Y2Sc3In3N8 (C2/m) by r²SCAN => a-axis length 10.37 Å, lattice parameter b 4.682 Å, length of lattice vector c 9.384 Å
Ca3Co2O6 (R-3c) by SCAN+rVV10 => maximum local spin moment 2.927 μ_B; vs measured: ordered moment 5.25 μB (trigonal, single crystal, for Co, magnetometry)
ScNiGe (Pnma) by r²SCAN => calculated band gap Eg 0.0 eV
CaNiSi2 (P63/mmc) by GGA-PBEsol (remark: without LO-TO splitting) => top zone-centre optical mode 354 1/cm
CdMgHg2S3Se (Pm) by GGA-PBEsol => volume 25 Å³ per atom
GeS2 (Fdd2), C_S center (site 1 of 3), 1 in 24 by SevenNet-0 (machine-learned potential) => substitution energy E_sub 4.5 eV
Ti3GaN2 (P63/mmc), Mn_Ti center (3-fold site), 1 in 24 by r²SCAN => density of electronic states g(E) within roughly 0.4 eV on either side of the Fermi level 0.454 states/eV per atom, spin polarization around the Fermi energy -1.72 %, total spin magnetic moment of the cell 2.942 μ_B, maximum local spin moment 3.534 μ_B
Co3Ga2SnGe (C2/c) by PBEsol+DMFT => maximum long-time d-shell magnetic moment in the paramagnetic phase 0.282 μ_B, highest instantaneous on-site magnetic moment of the d electrons 1.381 μ_B, ratio of the quasiparticle effective mass to the band mass 1.482